Computed values

Compound & Symmetry & System & Method & Remark & Result & experiment \\
\hline
(100)-oriented orthorhombic N2 V1 W1 surface & Imm2, #44 & 5.7 Å film & PBE & - & average DOS within approximately ±0.2 eV of the Fermi level 0.705 states/eV per atom & - \\
(100)-oriented tetragonal S4 Te1 Zn5 surface & I4̄m2, #119 & 5.9 Å film & PBEsol & doubtful: the cells may differ in a second way, such as a distortion that only some of them made, so their differences needn't come from the stated change & separation of the film's two opposite outermost atomic planes 4.668 Å & - \\
Si4C & I-4m2 & - & PBEsol & - & V/N 15.6 Å^3/atom & - \\
molybdenum disulphide (MoS₂) & - & Cl at the S position (Cl_S) in a sheet, 1 in 24 & r2SCAN & - & a-axis length 3.198 Å; thickness excluding van der Waals radii 3.194 Å; mean dopant–neighbour distance over the 3 closest atoms 2.503 Å; change in the in-plane area per atom 0.924 % & - \\
monoclinic Al1 In1 O3 & Cm, #8 & - & MACE-MPA-0+D3(BJ) (machine-learned potential) & - & V/N 11.2 Å^3/atom & - \\
cubic tetracalcium trialuminate (Ca₄Al₆O₁₃) & I4̄3m, #217 & neutral O vacancy (V_O) (4-fold site), 46-atom cell, from the pure elements & LDA & doubtful: it includes the strain energy of another functional's geometry & defect formation energy 5.75 eV & - \\
triclinic Co3 Ni2 Si10 & P1̄, #2 & - & PBE & - & average DOS within approximately ±0.4 eV of the Fermi level 0.206 states/eV per atom & - \\
perovskite potassium nickel trifluoride & Pm3̄m, #221 & Bi at the Ni position (Bi_Ni), 1 in 6 & PBEsol & doubtful: the moment doesn't fit the electron count, so bands are partly filled on this k-mesh & total spin magnetic moment of the cell 1.436 μ_B; maximum atom-resolved spin moment 1.459 μ_B & - \\
tetragonal Ba3 Hf1 Nb2 O9 & P4/mmm, #123 & neutral O vacancy (V_O) (site 4 of 4), 30-atom cell, from the pure elements & SCAN & doubtful: it includes the strain energy of another functional's geometry & defect formation energy 6.95 eV & - \\
orthorhombic S1 Se1 Sn1 & Imma, #74 & - & r2SCAN & - & a-axis length 7.471 Å; length of lattice vector b 7.690 Å; cell parameter along the c axis 10.62 Å; crystal density 5.000 g cm⁻³; average nearest-neighbour interatomic distance 2.630 Å; shortest interatomic distance 2.592 Å & - \\
B1 zirconium nitride & - & - & WC & - & average DOS within approximately ±0.4 eV of the Fermi level 0.327 states/eV per atom & - \\
triclinic Al5 As1 In2 Sb6 & P1, #1 & - & r²SCANh & - & computed max. energy gap near E_F 1.523 eV; computed HOMO-LUMO gap 1.523 eV & - \\
(112̄0)-oriented NiAs-type chromium antimonide surface & - & 8.0 Å film & revPBE & - & WF 4.35 eV & - \\
rhombohedral Al2 As1 P1 & R3m, #160 & neutral As-on-P antisite defect (As_P), 28-atom cell, from the pure elements & SevenNet-l3i5 (machine-learned potential) & - & defect formation energy 0.26 eV & - \\
monoclinic C1 Ge2 Si7 & Cm, #8 & - & PBEsol & - & average DOS within approximately ±0.4 eV of the Fermi level 0.076 states/eV per atom & - \\
(112̄0)-oriented Nb₂CSb MAX phase surface & P6₃/mmc, #194 & 5.0 Å film & r2SCAN & - & WF 4.07 eV & - \\
monoclinic Al8 Nb2 Ti1 & C2/m, #12 & - & PBEsol & doubtful: it includes the strain energy of another functional's geometry & formation energy -0.34 eV per atom & - \\
rhombohedral B2 O6 Sc1 Y1 & R3̄, #148 & neutral Y vacancy (V_Y), 40-atom cell & WC & - & computed max. energy gap near E_F 4.075 eV; computed HOMO-LUMO gap 0.000 eV & - \\
(010)-oriented orthorhombic Si4 Ti1 Zr1 surface & Amm2, #38 & 9.0 Å film & LDA & - & average DOS within approximately ±0.2 eV of the Fermi level 0.509 states/eV per atom & - \\
Sr2PH & P3m1 & Ca substituting for Sr (6-fold site), 1 in 18 & PBEsol & - & energy of substitution 0.16 eV & - \\
cubic Be4 S3 Se1 & P4̄3m, #215 & - & PBE & - & frequency of the highest optical mode at Γ in the computed cell 648.6 1/cm; mixing enthalpy with respect to F4̄3m BeSe and F4̄3m BeS 12.20 meV/atom & - \\
(100)-oriented tetragonal Al2 Ni1 Pt1 surface & I4/mmm, #139 & 4.1 Å film & r2SCAN & - & WF 4.85 eV & - \\
hexagonal Ni1 Pd1 & P6̄m2, #187 & - & EAM (force field) & - & V/N 13.3 Å^3/atom & - \\
triclinic Ge1 Mo1 Si5 W2 & P1, #1 & Pb at the Ge position (Pb_Ge), 1 in 4 & PBE & - & average DOS within approximately ±0.4 eV of the Fermi level 0.155 states/eV per atom & - \\
zinc-blende gallium nitride & - & - & PBE & - & formation energy -0.46 eV per atom & GaN (P63mc): formation enthalpy = -100 kJ/mol \\
(110)-oriented orthorhombic Cu1 In4 surface & Ccce, #68 & 5.4 Å film & r2SCAN & - & WF 4.19 eV & - \\
rhombohedral Bi3 I12 Sb1 & R3, #146 & - & PBE+D3(BJ) & - & V/N 41.8 Å^3/atom & - \\
PdNiGe2 & Pmn21 & - & MS2 & - & computed E_gap 0.00 eV & - \\
α-PtO2 & P-3m1 & sheet, 1 layer & PBE+D3(BJ) & - & reciprocal of the direction-averaged inverse hole effective mass 2.791 m_0 & - \\
trigonal Al1 As2 In2 Sb1 & P3m1, #156 & neutral Sb-on-Al antisite defect (Sb_Al), 24-atom cell, from the pure elements & PET-OMat-S (machine-learned potential) & - & defect formation energy 1.43 eV & - \\
trigonal N3 Sc2 Y1 & P3̄m1, #164 & - & PET-OMat-S (machine-learned potential) & - & second-order elastic constant C44 132.1 GPa; Voigt-Reuss-Hill Poisson ratio ν_VRH 0.198; polycrystalline longitudinal sound velocity 8.541 km s⁻¹; speed of sound (shear waves, polycrystal) 5.240 km s⁻¹; θ_D from elastic constants 740.5 K & - \\
monoclinic Al1 Ga3 N4 & Pm, #6 & - & LDA & doubtful: it includes the strain energy of another functional's geometry & formation energy -1.19 eV per atom & - \\